Simulation summary

Rh$_{1.5}$Co$_{0.5}$MnGe in Fm$\bar{3}$m, random solid solution by DFT (r2SCAN) -> average volume per atom 13.3 Å³/atom
In$_{0.5}$Sc$_{1.5}$Si$_2$O$_7$ in C2/m, random solid solution by DFT (r2SCAN) -> average volume per atom 11.6 Å³/atom
trigonal Ba$_2$TeI$_2$ in P$\bar{3}$m1 by r2SCAN+rVV10 -> average volume per atom 47.3 Å³/atom
Y2Mo0.25Ti1.75O7 in Fd-3m, random alloy by r2SCAN+U -> average volume per atom 11.8 Å³/atom
V$_{0.5}$Ti$_{0.5}$Au$_4$ in I4/m, random solid solution by DFT (r2SCAN) -> average volume per atom 17.0 Å³/atom
Y2MoTiO7 in I4_1/a, random solid solution by r2SCAN+U -> average volume per atom 12.1 Å³/atom
monoclinic PdPtS$_4$ in C2/m by r2SCAN+rVV10 -> average volume per atom 19.7 Å³/atom
palmierite-type Ba3Nb2O8 in R-3m by DFT (r2SCAN) -> average volume per atom 17.4 Å³/atom; vs experiment: volume 17.29 Å³/atom (diffraction)
tetragonal Mg$_2$GeSe$_4$ in I$\bar{4}$2m by r2SCAN+rVV10 -> average volume per atom 26.2 Å³/atom
Ti1.5V0.5GaC in P63/mmc, random alloy by DFT (r2SCAN) -> average volume per atom 13.1 Å³/atom
AlB2-type NbB$_2$ by DFT (r2SCAN) -> average volume per atom 9.2 Å³/atom
monoclinic AgMg$_3$Cl$_8$ in C2/m by r2SCAN+rVV10 -> average volume per atom 22.5 Å³/atom
Sr$_2$V$_{0.75}$Ru$_{0.25}$O$_4$ in I4/mmm, random solid solution by r2SCAN+U (remark: One of its two starts of the spins gave no result, and may have been far lower, so its energies are only upper limits) -> average volume per atom 13.4 Å³/atom
Sc0.5Y0.5AlO3 in Pnma, random alloy by DFT (r2SCAN) -> average volume per atom 9.8 Å³/atom
Mg$_{0.5}$Sc$_{0.5}$S in Fm$\bar{3}$m, random solid solution by DFT (r2SCAN) -> average volume per atom 17.7 Å³/atom
Cu$_3$V$_{0.5}$As$_{1.5}$O$_8$ in P$\bar{1}$, random solid solution by DFT (r2SCAN) -> average volume per atom 11.9 Å³/atom
InP$_{0.5}$V$_{0.5}$O$_4$ in Cmcm, random solid solution by DFT (r2SCAN) -> average volume per atom 12.8 Å³/atom
orthorhombic Ni$_3$(BO$_3$)$_2$ in Pnnm by r2SCAN+U -> average volume per atom 9.1 Å³/atom; vs experiment: volume 9.07 Å³/atom (diffraction)
Cu$_2$CdSnSe$_{0.417}$S$_{3.583}$ in I$\bar{4}$2m, random solid solution by DFT (r2SCAN) -> average volume per atom 21.5 Å³/atom
orthorhombic CaO$_2$ in Pna2$_1$ by DFT (r2SCAN) -> average volume per atom 12.4 Å³/atom
orthorhombic YOF in Pnma by DFT (r2SCAN) -> average volume per atom 13.0 Å³/atom; vs experiment: YOF (R-3m): volume 13.10 Å³/atom (diffraction)
Ag$_3$Sn$_{0.25}$Sb$_{0.75}$ in Pmmn, random solid solution by DFT (r2SCAN) -> average volume per atom 19.3 Å³/atom
LaCu0.25Al0.75O3 in R-3c, random alloy by DFT (r2SCAN) -> average volume per atom 11.1 Å³/atom
monoclinic Tb$_6$Dy$_3$Tm$_2$Th in C2/m by DFT (r2SCAN) -> average volume per atom 31.7 Å³/atom